GFN1-xTB (tight binding) run on InGaN2 in P3m1, trigonal, under uniaxial strain of -4.5% in the [1-100] direction (remark: without LO-TO splitting) finished: highest zone-center phonon frequency = 473 cm-1
PBEsol run on rock-salt lithium chloride in Fm-3m, cubic, +4.5% (110) biaxial strain (remark: without LO-TO splitting) finished: highest zone-center phonon frequency = 188 cm-1; vs measured: LiCl (Fm-3m): highest zone-centre phonon 201 cm⁻¹ (film, far-infrared transmission)
CHGNet 0.3.0 (machine-learned potential) run on CaSrO4 in I422, tetragonal (remark: without LO-TO splitting) finished: highest zone-center phonon frequency = 810 cm-1
PET-OMat-S (machine-learned potential) run on Gd2Ru3Fe3Si4 in P2/m, monoclinic (remark: without LO-TO splitting) finished: highest zone-center phonon frequency = 442 cm-1